* RuMoN2 in R-3m, at 4 GPa: DFT (r2SCAN) relative volume variation -1.155 %
* Al₃As₅Ga₃P in P3m1: DFT (LDA) volume 22 Å³/atom
* AuC₂MnO₆ in R3̄, at 20 GPa: PW91 (remark: doubtful: the cell isn't fully relaxed) volume 9 Å³/atom
* H₄NaRb₃ in Pmmm: DFT-PBE (remark: without LO-TO splitting) highest Γ-point phonon frequency 781 cm⁻¹
* GeSi in P3m1: DFT-PBEsol θ_D from the mean sound velocity 447.5 K
* Al₃NRh in Pm3̄m, on the lattice of Fe3RhN: DFT-PBE Hill-averaged Poisson ratio 0.372, longitudinal sound speed in the polycrystalline material 7.323 km/s, isotropic aggregate V_S 3.309 km/s, θ_D from the mean sound velocity 493.3 K
* HfMo₂W₂Zr in Imm2: DFT-PBEsol volume 18 Å³/atom
* cubic lead difluoride: DFT-PBEsol (remark: without LO-TO splitting) highest Γ-point phonon frequency 248 cm⁻¹ [measured: highest zone-centre phonon = 257 cm⁻¹ (300 K, Raman scattering)]
* B₂HgO₆Sr₂ in R3̄m, -1% biaxial strain in the (0001) plane: LAK (remark: doubtful) reciprocal of the direction-averaged inverse hole effective mass 1.321 m_e
* B₂Ir₃Lu in P6/mmm: DFT-PBE (remark: doubtful: it includes the strain energy of another functional's geometry) formation enthalpy -0.6 eV atom⁻¹
* Sn2Si3Ge5 in R3m, +6.75% shear strain between [010] and [001]: DFT-PBEsol strain-induced change in total energy 13.89 meV per atom, tangential stress 2.693 GPa
* indium zinc sulfide in Fd3̄m, +0.8% uniaxial strain along [111]: PET-OMAD-S (machine-learned potential) volume 21 Å³/atom [measured: unstrained ZnIn2S4 (Fd-3m): volume = 21.21 Å³/atom (diffraction)]
* Ga₂NP in P3m1, +1.5% biaxial strain in the (0001) plane: SevenNet-l3i5 (machine-learned potential) volume 17 Å³/atom
* AlAsGaP in P3m1, +1% biaxial strain in the (0001) plane: DFT-PBEsol volume 22 Å³/atom
* CNbSiV in R3m: DFT-PBE volume 13 Å³/atom
* Mg₆O₇Zn in R3̄m, +2.4% biaxial strain in the (0001) plane: DFT-PBE lattice parameter a 3.086 Å, cell parameter along the c axis 51.13 Å, ρ_calc 3.818 g cm⁻³, average nearest-neighbor distance 2.153 Å, smallest first-neighbour distance of magnesium 2.138 Å, distance from magnesium to the furthest atom in its first coordination sphere 2.157 Å
* aluminium tantalate in Pbcn: DFT-PBEsol (remark: without LO-TO splitting) highest Γ-point phonon frequency 852 cm⁻¹
* α-cuprous aluminum chloride: DFT-PBEsol static k value 5
* Ag₅In₃O₄ in C2/m: DFT (r2SCAN) (remark: doubtful: it relaxed to a cell whose proportions differ from the given one's by over 8%) electronic DOS in a window of about ±0.4 eV centered on the Fermi energy 0.249 states/eV per atom
* NbW₄ in R3̄m: PET-OMAD-S (machine-learned potential) minimum optical phonon frequency ω_min at the Γ point (imaginary modes negative) 153.3 cm⁻¹
* Ge₃Si in R3m, -3% biaxial strain in the (10-10) plane: DFT-PBEsol (remark: without LO-TO splitting) highest Γ-point phonon frequency 419 cm⁻¹
* Ni₆Si₆Zr in P6/mmm, +0.75% uniaxial strain along [0001]: DFT (LDA) electronic DOS in a window of about ±0.4 eV centered on the Fermi energy 0.575 states/eV per atom
* HfSi₂Zr in P2₁/c: DFT-PBEsol calculated band gap E_g 0.0 eV
* Bi₂Se₂Te, nanosheet, +0.75% biaxial strain in its plane: PBEsol+D3(BJ) E_vac − E_VBM 5.9 eV
* AlCu in Pm3̄m: DFT-PBEsol volume 13 Å³/atom [measured: AlCu (C2/m): volume = 14.03 Å³/atom (diffraction)]
* CoSiW in P3₁12: BLYP volume 14 Å³/atom
* O₆SW in P4mm: PBE+U electron effective mass m* 1.25 m_e
* Hf₃O₈Zr in P1, +1.5% biaxial strain in the (001) plane: DFT (r2SCAN) electron effective mass m* 2.24 m_e
* Mo₂Nb in P3̄m1, +2.4% biaxial strain in the (0001) plane: WC electronic DOS in a window of about ±0.2 eV centered on the Fermi energy 0.573 states/eV per atom
* PbGe3 in P-6m2: PET-OMat-S (machine-learned potential) minimum optical phonon frequency ω_min at the Γ point (imaginary modes negative) 29.41 cm⁻¹
* titanium monocarbide in P6₃mc: DFT (r2SCAN) electronic DOS in a window of about ±0.2 eV centered on the Fermi energy 0.100 states/eV per atom
* Ge3Si3N8 in Pm, +0.75% biaxial strain in the (001) plane: DFT (r2SCAN) reciprocal of the direction-averaged inverse hole effective mass 1.221 m_e, strain-induced change in total energy 1.504 meV per atom, average in-plane stress (tensile positive) 3.099 GPa